First-principles data

When 1T-TiSe2 (space group P-3m1) is calculated with PBE+D3(BJ), the volume per atom is 20.5 A^3/atom. In experiments on it, the volume is 21.80 Å³/atom (diffraction).
When ZrSiO4 (zirconium silicate) (space group P321, trigonal) is calculated with DFT (PBE), the volume per atom is 20.9 A^3/atom. Measurements on ZrSiO4 (I41/amd) find a volume of 10.91 Å³/atom (diffraction).
We ran EAM (force field) on AuCuAl2 (space group P-3m1, trigonal) and found that its volume per atom is 18.1 A^3/atom.
We ran DFT (PBEsol) on In4Al2B2Sb3As5 (space group Amm2) and found that its volume per atom is 25.4 A^3/atom.
When rock-salt BaO (space group Fm-3m) (at 1 GPa) is calculated with revTPSS, the volume per atom is 21.5 A^3/atom.
When Al2SeS (space group P-6m2, hexagonal) ((0001)-plane biaxial strain: +1.6%) is calculated with r²SCAN+D4, the volume per atom is 23.9 A^3/atom.
When TiN (titanium nitride) ((110)-plane biaxial strain: -1%) is calculated with DFT (PBE), the volume per atom is 9.5 A^3/atom. Experiment gives unstrained TiN (Fm-3m) a volume of 9.49 Å³/atom (diffraction).
We ran PET-OMat-S (machine-learned potential) on NiTiO3 (nickel titanate) (space group R3c, rhombohedral) ((0001)-plane biaxial strain: -1%) and found that its volume per atom is 10.3 A^3/atom. Experiment gives unstrained NiTiO3 (R-3) a volume of 10.08 Å³/atom (diffraction).
When wurtzite indium antimonide is calculated with RPBE+D3, the volume per atom is 35.6 A^3/atom. Measurements on InSb (F-43m) find a volume of 34.12 Å³/atom (diffraction).
When CsAuBr2Cl (space group Cm, monoclinic) (under 1 GPa) is calculated with SevenNet-l3i5 (machine-learned potential) (remark: doubtful), the volume per atom is 32.8 A^3/atom.
When SiSn (space group Cm, monoclinic) (ε_[010] = -1%, uniaxial) is calculated with GFN1-xTB (tight binding), the volume per atom is 26.7 A^3/atom.
We ran DFT (PBE) on ZrV3N4 (space group Cmmm) (remark: not the ground state; doubtful) and found that its volume per atom is 9.7 A^3/atom.
When Cu2ZnGeTe4 (space group I-42m, tetragonal) is calculated with DFT (PBEsol), the volume per atom is 26.6 A^3/atom.
We ran MACE-MPA-0+D3(BJ) (machine-learned potential) on MgZn5O6 (space group P3m1, trigonal) ((10-10)-plane biaxial strain: -0.8%) and found that its volume per atom is 12.0 A^3/atom.
We ran DFT (PBEsol) on SnHfO4 (space group Cmmm, orthorhombic) and found that its volume per atom is 12.3 A^3/atom.
When AgAlSeTe (space group Cc, monoclinic) ((001)-plane biaxial strain: -2.4%) is calculated with PET-OMAD-S (machine-learned potential), the volume per atom is 26.5 A^3/atom.
We ran AM05 on CdHgPCl (space group P3m1, trigonal) and found that its volume per atom is 28.3 A^3/atom.
When SnSiO4 (space group C2, monoclinic) (under 12 GPa) is calculated with DFT (PBE), the volume per atom is 12.4 A^3/atom.
We ran PBEsol+D3(BJ) on GeSiCSn (space group Pmn21, orthorhombic) (ε_[001] = +2%, uniaxial) and found that its volume per atom is 17.9 A^3/atom.
We ran PET-OMat-S (machine-learned potential) on AlWRu (space group I4mm, tetragonal) (under 16 GPa) and found that its volume per atom is 13.7 A^3/atom.
We ran DFT (PBE) on orthorhombic magnesium silicon nitride (ε_[100] = -2%, uniaxial) and found that its volume per atom is 10.7 A^3/atom.
We ran DFT (PBE) on skutterudite NiAs3 and found that its volume per atom is 19.0 A^3/atom.
When TaMoCo6 (space group P-6m2, hexagonal) ((0001)-plane biaxial strain: -2.25%) is calculated with PET-OMat-S (machine-learned potential), the volume per atom is 11.4 A^3/atom.
When Hf2N2O (space group Cmc21) is calculated with DFT (PBE), the volume per atom is 20.3 A^3/atom.